According to DFT-PBEsol, Ce3Pt4Ge2Si2 (Immm) (at 6 GPa) has a cell parameter a of 3.891 angstrom, a b of 4.144 angstrom, a unit cell dimension c of 24.91 angstrom, a D_calc of 11.59 g/cc, a mean nearest-neighbor separation of 2.565 angstrom and a d_min(Ge–first shell) of 2.415 angstrom.

According to DFT-r2SCAN, Ir1 O4 W1 (Cmmm) (under biaxial strain of +1% in the (100) plane) has a cell parameter a of 6.518 angstrom, a b of 6.772 angstrom, a unit cell dimension c of 3.074 angstrom, a D_calc of 10.77 g/cc, a mean nearest-neighbor separation of 1.976 angstrom and a d_min(W–first shell) of 1.921 angstrom.

According to DFT-r2SCAN, Ba1 F1 Sc1 Si1 (P4/nmm) has a cell parameter a of 4.648 angstrom, a unit cell dimension c of 9.317 angstrom, a D_calc of 3.785 g/cc and a mean nearest-neighbor separation of 2.697 angstrom.

At the DFT-r2SCAN level, C1 Ca1 Ru1 (P4/nmm) (external pressure of 1.5 GPa) shows a cell parameter a of 3.737 angstrom, a unit cell dimension c of 7.961 angstrom, a D_calc of 4.575 g/cc, a mean nearest-neighbor separation of 2.386 angstrom, a d_min(Ca–first shell) of 3.030 angstrom and a longest Ca bond length in the first coordination shell of 3.262 angstrom.

At the DFT-HSE06 level, Mg2Zn2SSe3 (P-421m) shows a cell parameter a of 5.736 angstrom, a unit cell dimension c of 11.53 angstrom, a D_calc of 3.926 g/cc and a mean nearest-neighbor separation of 2.443 angstrom.

At the DFT-r2SCAN level, Al3 Nb4 (I4/mmm) shows a cell parameter a of 3.431 angstrom, a unit cell dimension c of 20.66 angstrom, a D_calc of 6.182 g/cc and a mean nearest-neighbor separation of 2.802 angstrom.

At the DFT-r2SCAN level, SnCd4Se4Te (R3m) (+1.6% biaxial strain in the (0001) plane) shows a cell parameter a of 4.184 angstrom, a unit cell dimension c of 49.76 angstrom, a D_calc of 6.680 g/cc, a mean nearest-neighbor separation of 2.899 angstrom, a d_min(Se–first shell) of 2.847 angstrom and a longest Se bond length in the first coordination shell of 2.981 angstrom.

According to DFT-r2SCAN, CrB-type VB (Cmcm) (-3% uniaxial strain along [010]) has a cell parameter a of 3.055 angstrom, a b of 7.771 angstrom, a unit cell dimension c of 2.965 angstrom, a D_calc of 5.827 g/cc, a mean nearest-neighbor separation of 2.004 angstrom and a d_min(V–first shell) of 2.225 angstrom. Experimentally, VB (Cmcm) has a = 3.1, b = 8.17, c = 2.98 Å (diffraction, on the paper's own axes). Experimentally, unstrained VB (Cmcm) has a density of 5.6 g/cm³ (specific gravity).

According to DFT-r2SCAN, Ga1 In1 P1 Sb1 (P3m1) has a cell parameter a of 4.223 angstrom, a unit cell dimension c of 7.095 angstrom, a D_calc of 5.111 g/cc and a mean nearest-neighbor separation of 2.565 angstrom.

At the DFT-PBEsol level, Fe1 Ga1 Mo1 (Imm2) (120° spiral magnetic order) shows a cell parameter a of 2.821 angstrom, a b of 2.824 angstrom, a unit cell dimension c of 9.673 angstrom, a D_calc of 9.546 g/cc and a mean nearest-neighbor separation of 2.483 angstrom.

According to DFT-r2SCAN, C1 Mg2 N1 Ti4 (P3̄m1) (ε_[0001] = -2%, uniaxial) has a cell parameter a of 3.082 angstrom, a unit cell dimension c of 14.40 angstrom, a D_calc of 3.730 g/cc, a mean nearest-neighbor separation of 2.333 angstrom, a d_min(N–first shell) of 2.084 angstrom and a longest N bond length in the first coordination shell of 2.084 angstrom.

According to DFT-r2SCAN, C2 Ge3 Si3 (Pmm2) has a cell parameter a of 3.522 angstrom, a b of 3.562 angstrom, a unit cell dimension c of 10.10 angstrom, a D_calc of 4.273 g/cc, a mean nearest-neighbor separation of 2.136 angstrom and a d_min(Si–first shell) of 2.021 angstrom.